- GeBi2Sb2S7 (P3m1, #156): r²SCAN (remark: doubtful: it includes the strain energy of another functional's geometry) ΔHf -0.30 eV per atom
- Au2Cu2In3Sn (Pmm2), +1% biaxial strain in the (001) plane: SevenNet-0 (machine-learned potential) E_strained − E_unstrained 0.572 meV/atom, average in-plane stress (tensile positive) 0.448 GPa
- ordered Sr0.5Ca0.5O (P-6m2, #187): DFT-LDA V/N 14.5 Å³/atom
- ScAlNb2O8 (C222, #21), +3.6% biaxial strain parallel to (010): GGA-PBEsol (remark: doubtful) me* 0.49 mₑ
- LiAgCl2 (P4/mmm, #123): PET-OMat-S (machine-learned potential) (remark: without LO-TO splitting) ω_max(Γ) 199 cm⁻¹
- Ta3SnTe6 (P6_3/mcm, #193): MACE-MPA-0 (machine-learned potential) softest optical mode frequency at q = 0 (negative if unstable) 17.59 cm⁻¹
- SnGeRhVTe6, sheet, biaxial strain ε∥ = +4.8%: PBEsol+U (remark: doubtful) electron affinity 4.60 eV
- NiFe (Pm-3m, #221): GGA-PBE DOS within ~0.2 eV of EF 1.577 states/eV per atom, mean Fermi speed 2.450 10⁵ m/s, spin polarisation in the vicinity of the Fermi level -81.57 %, maximum site-projected spin moment 2.791 μB [experiment: Fe0.5Ni0.5 (alloy, Fm-3m): ordered moment 2.6 μB (for Fe, neutron diffraction and magnetometry)]
- MgCd3Sn4O8 (P3m1, #156): GGA-PBEsol ΔHf -1.28 eV per atom
- L10 PdAu (P4/mmm): SCAN (remark: doubtful: the average over energy may be far from the value at the Fermi level itself, and can even change the other way) DOS within ~0.4 eV of EF 0.682 states/eV per atom
- tetragonal BaTiO3 (P4mm, #99), +0.5% uniaxial deformation along [001]: GGA-PBE E_strained − E_unstrained 0.020 meV/atom, uniaxial stress (tension positive) 0.278 GPa
- InSn2NbO6 (P4/mmm, #123), lattice parameters set to InPb2NbO6 values: HSE06@PBE computed lowest direct band-gap energy E_dir 2.724 eV
- nickeline (NiAs) (P6_3/mmc, #194): GGA-PBE (remark: doubtful) mean Fermi speed 5.320 10⁵ m/s
- CrVN2Cl2 (P-6m2): rev-vdW-DF2 (remark: not the ground state) DOS within ~0.2 eV of EF 0.681 states/eV per atom, spin polarisation in the vicinity of the Fermi level 79.41 %, maximum site-projected spin moment 3.536 μB
- Sn3GeSi2 (P3m1, #156), -1% biaxial strain parallel to (10-10): GFN1-xTB (tight binding) E_strained − E_unstrained 1.639 meV/atom, average in-plane stress (tensile positive) -0.911 GPa
- PtCoNi2 (R3m), on the lattice of PtPdNi2: GGA-PBE average distance from each atom to its closest neighbor 2.584 Å, average of the 12 shortest interatomic distances from the Co site 2.663 Å
- ordered Ge0.1875Si0.8125 (Cm, #8), +1.6% (001) biaxial strain, out-of-plane dimension fixed: GFN1-xTB (tight binding) hole effective mass (harmonic mean over directions) 0.278 mₑ, E_strained − E_unstrained 6.445 meV/atom, average in-plane stress (tensile positive) 2.747 GPa
- La2CdMoO6 (R-3): GGA-PBE (remark: doubtful: it includes the strain energy of another functional's geometry) ΔHf -2.58 eV per atom
- Pt4GeV (P-6m2, #187), +2.4% biaxial strain parallel to (0001): AM05 DOS within ~0.2 eV of EF 0.921 states/eV per atom, spin polarisation in the vicinity of the Fermi level 21.18 %, maximum site-projected spin moment 0.852 μB, E_strained − E_unstrained 21.21 meV/atom, average in-plane stress (tensile positive) 9.450 GPa
- Mg2SiO4 (P-3m1, #164), +2% uniaxial deformation along [0001]: GGA-PBEsol (remark: doubtful) hole effective mass (harmonic mean over directions) 3.591 mₑ
- Zn2SnSiO6 (R3, #146), +3% (11-20) biaxial strain, out-of-plane dimension fixed: HSE06@PBE computed lowest direct band-gap energy E_dir 3.348 eV
- Lu2Fe3Si5 (Ibam, #72): HSE (remark: doubtful: the step to a band edge, which was taken from another method's bands, may not hold here) computed VBM–CBM gap 0.00 eV [experiment: Lu2Fe3Si5 (Sc2Fe3Si5 type, P4/mnc): band gap 0 eV (a metal, no gap)]
- WNb2 (P-3m1), +1% biaxial strain in the (0001) plane: PET-OMAD-S (machine-learned potential) (remark: without LO-TO splitting) ω_max(Γ) 187 cm⁻¹
- KI (Pm-3m): r²SCAN computed VBM–CBM gap 4.03 eV [experiment: KI (rocksalt, Fm-3m): band gap 6.0 eV]
- ordered W0.75Mo0.25O3 (Pmm2, #25): GGA-PBEsol unit cell dimension a 5.320 Å, length of lattice vector b 10.64 Å, lattice constant c 3.937 Å, ρ 6.253 g/cm^3, average distance from each atom to its closest neighbor 1.827 Å, shortest O–neighbor distance in the first coordination shell 1.719 Å
- MnFe5 (P2/m), -0.5% biaxial strain in the (010) plane: GGA-PBEsol unit cell dimension a 2.389 Å, length of lattice vector b 3.957 Å, lattice constant c 6.796 Å, ρ 8.638 g/cm^3, average distance from each atom to its closest neighbor 2.387 Å, shortest Mn–neighbor distance in the first coordination shell 2.389 Å
- dhcp Co (P63/mmc): DFT-LDA V/N 10.0 Å³/atom [experiment: Co (Fm-3m): volume 11.13 Å³/atom (diffraction)]
- KMnSe2 (R3m, #160): GGA-PBE (remark: not the ground state) net magnetic moment μ 1.00 Bohr magnetons per atom
- Pt2Pd2GeSi3 (Pm, #6): GGA-PBEsol ρ 10.47 g/cm^3, average distance from each atom to its closest neighbor 2.430 Å, unit cell dimension a 5.609 Å, length of lattice vector b 3.551 Å, lattice constant c 6.048 Å, β (conventional cell) 90.08 deg
- BiSbS3, sheet, uniaxial strain of +0.75% in the sheet plane, transverse to the shortest primitive vector: r²SCAN (remark: doubtful) IP 6.24 eV
- TaNbMo2Se8, sheet, +1.5% uniaxial strain in its plane, at right angles to a shortest lattice vector: DFT-LDA DOS within ~0.2 eV of EF 0.607 states/eV per atom
- In2BAlN4 (I-4): GGA-PBEsol hole effective mass (harmonic mean over directions) 1.066 mₑ